Computed values

| Formula | Space group | System | Functional | Remark | Result | expt. |
|---|---|---|---|---|---|---|
| HfPdGe | P6_3mc, #186 | In_{Ge}, 1 in every 12 substituted | GGA-PBEsol | - | electronic density of states near the Fermi level (within about 0.4 eV) 0.250 states/eV per atom | - |
| ZrS (zirconium monosulfide) | P4/nmm, #129 | Br_{S}, 1 in every 16 substituted | MACE-MPA-0 (machine-learned potential) | - | substitution energy E_sub 2.0 eV | - |
| SnSi3C | C2/m, #12 | neutral V_{Si} (next to 1 C), vs. pure elements, 30 atoms/cell | optB86b-vdW | doubtful: it includes the strain energy of another functional's geometry | ΔEf -1.5 eV | - |
| In5N2PAs2 | Cm, #8 | neutral Cu_{i}, supercell size: 30 atoms | OFR2 | - | electronic density of states near the Fermi level (within about 0.4 eV) 0.111 states/eV per atom | - |
| CsRbCuAuCl6 | I-4m2, #119 | - | GGA-PBEsol | doubtful: two programs disagree under PBEsol | reflectance (589 nm) 11.97 %; Im(ñ) at 589 nm 0.785 | - |
| RuAl2 | Fddd, #70 | Cd_{Ru}, 1 in every 8 substituted | r²SCAN | - | substitution energy E_sub 4.7 eV | - |
| TiRu6Al5 | Cmmm | - | GGA-PBEsol | - | lowest ω_opt(Γ) (< 0 if imaginary) 113.9 cm⁻¹ | - |
| Sc2MoGa5 | I4mm, #107 | neutral V_{Sc}, supercell size: 32 atoms | GGA-PBEsol | - | electronic density of states near the Fermi level (within about 0.4 eV) 0.415 states/eV per atom | - |
| BaCoSi | P4/nmm, #129 | (100) face, 3.9 Å thick layer | r²SCAN | - | magnetic moment per atom 0.1 Bohr magnetons per atom | - |
| AuCoF6 | P-1 | sheet, 1 layer | GGA-PBEsol | - | highest spin moment of any atom 3.091 μB | - |
| TaMo6 | R-3m | (0001) surface, 6.4 Å film | vdW-DF2 | - | electronic density of states near the Fermi level (within about 0.2 eV) 1.095 states/eV per atom | - |
| Ta2MoFe | Fm-3m | (110) surface, 6.6 Å film | GGA-PBEsol | doubtful | surface energy γ 3.1 J/m^2 | - |
| ScHf2Co4Si4 | C2/m | neutral Sc-on-Hf antisite, 33-atom cell | TASK | - | electronic density of states near the Fermi level (within about 0.4 eV) 0.573 states/eV per atom | - |
| Mg2Zn3Se4Te | R3m, #160 | - | SevenNet-l3i5 (machine-learned potential) | - | average volume per atom 26 Å³ per atom | - |
| Lu3Sc3Ru4Al2 | I4/mmm, #139 | - | PET-OMAD-S (machine-learned potential) | - | average volume per atom 18 Å³ per atom | - |
| VMoN | P4/nmm, #129 | (100) face, 7.2 Å thick layer | GGA-PBEsol | - | work function φ 4.1 eV | - |
| BaVS3 (barium vanadium sulfide) | - | (110) slab, thickness ≈ 11 Å, O substituted for the outermost S | r²SCAN | doubtful | E_vac − E_CBM 3.3 eV | - |
| Cs2Li3Br5 | C2/m | S substituting for Br (4-fold site), 1 in 15 | HSE | - | a 15.61 Å; lattice constant b 4.513 Å; c lattice constant 10.07 Å; mean separation between the doped site and its nearest neighbour (NN) 2.393 Å; volumetric strain based on volume per atom 0.898 % | - |
| A15 Ta3Sn | - | - | r²SCAN | - | average volume per atom 19 Å³ per atom | volume 18.36 Å³/atom (diffraction) |
| CuHg2BS4 | I-4, #82 | (100) face, 8.2 Å thick layer | HSE12+SOC | doubtful: a missing or small moment may come from starting with too little spin, or none | work function φ 5.6 eV | - |
| Ta4VC5 | I4/mmm, #139 | N_{C} (next to 6 Ta), 1 in every 25 substituted | r²SCAN | - | a 3.125 Å; c lattice constant 22.07 Å; volumetric strain based on volume per atom 0.126 % | - |
| beta-lutetium pyrosilicate | - | Ir_{Lu}, 1 in every 6 substituted | HSE | - | substitution energy E_sub 9.3 eV | - |
| MgAu6Zn5 | Immm, #71 | (001) face, 6.6 Å thick layer | r²SCAN+SOC | - | work function φ 4.7 eV | - |
| BaScCuSe3 | Cmcm, #63 | Pb_{Cu}, doped with 25% lead | r²SCAN | - | a 4.161 Å; lattice constant b 14.22 Å; c lattice constant 10.33 Å; avg. dopant–NN distance (4 neighbors) 2.810 Å; volumetric strain based on volume per atom 5.436 % | - |